Computed values

SbScSe2Te (Cm) by r2SCAN+D3(BJ) → volume 27.9 Å³/atom
Cd3Mg2S4Se (R3m), (10-10) in-plane biaxial strain of +1.5% by PBEsol → volume 24.8 Å³/atom
Ga4In2PSb5 (P3m1), (11-20) in-plane biaxial strain of +1.2% by MACE-MPA-0 (machine-learned potential) → volume 30.7 Å³/atom
BeO (F-43m) by PET-OMat-S (machine-learned potential) → volume 7.1 Å³/atom; vs measured: BeO (P63mc): volume 6.90 Å³/atom (diffraction)
CaPd2Sn (R-3m) by HSE06 → volume 21.4 Å³/atom
N (P63/mmc), +4.5% uniaxial strain along [11-20] by HSE06+D3 (remark: doubtful: two programs disagree under rev-vdW-DF2) → volume 22.0 Å³/atom
CSc8Si5 (I-4) by PBEsol → volume 18.0 Å³/atom
CaInLiY (F-43m) by HSE12s+SOC → volume 27.3 Å³/atom
CsGaSe2 (C2/c) by PET-MAD-S 1.6 (machine-learned potential) → volume 34.7 Å³/atom
AuNPdSr2 (P4/mmm) by HSE12 → volume 22.5 Å³/atom
P4SbY5 (Immm) by PBEsol → volume 23.3 Å³/atom
Al3As4Ga (P-3m1) by MS-B86bl → volume 18.5 Å³/atom
Mg2ScSn (P4/mmm) by vdW-DF-cx → volume 21.4 Å³/atom
LiNb3O8 (Cm), 4 GPa by r²SCAN → volume 12.9 Å³/atom; vs measured: LiNb3O8 (P21/c) at ambient pressure: volume 11.40 Å³/atom (diffraction)
MgO2Zn (P-4m2), 10 GPa by r²SCAN → volume 11.1 Å³/atom
PdV5 (Cmmm) by LDA → volume 12.8 Å³/atom
CsFH2Sr (P4/mmm), 0.5 GPa by LDA → volume 20.4 Å³/atom
CGaHfTa (P-3m1), (11-20) in-plane biaxial strain of +1% by HSE06 → volume 15.4 Å³/atom
Al3As3Bi2In2 (Imm2) by PBEsol → volume 28.3 Å³/atom
BaFeP2Rh (I-4m2), -0.5% uniaxial strain parallel to [001] by r²SCAN → volume 18.8 Å³/atom
YPd6Zn (P4/mmm) by MACE-MPA-0 (machine-learned potential) → volume 16.7 Å³/atom
NiAu2Zn (P4mm) by r²SCAN → volume 14.6 Å³/atom
Sr2IrPtGe6 (Amm2) by optB86b-vdW → volume 20.8 Å³/atom
AsOSe (I4/mmm) by r²SCAN → volume 16.6 Å³/atom
Zr2Zn (I4/mmm) by LDA → volume 19.1 Å³/atom
K2LiNaTe4Zn2 (C222) by PBEsol+D3 → volume 28.1 Å³/atom
MgSb2Sr2 (P-3m1) by HSE06 → volume 34.7 Å³/atom
rocksalt NSc, (110) in-plane biaxial strain of -1.5% by PBEsol → volume 10.9 Å³/atom; vs measured: unstrained NSc (Fm-3m): volume 11.46 Å³/atom (diffraction)
Ag2InTa (F-43m) by PBEsol → volume 18.0 Å³/atom
AlGa2In2Sb5 (R3m) by r2SCAN+D3(BJ)+SOC → volume 31.0 Å³/atom
AgCu2Ru3 (P4/mmm) by PBEsol → volume 13.4 Å³/atom
AlO4P (Cmmm) by r²SCAN → volume 8.0 Å³/atom; vs measured: AlO4P (P3121): volume 12.89 Å³/atom (diffraction)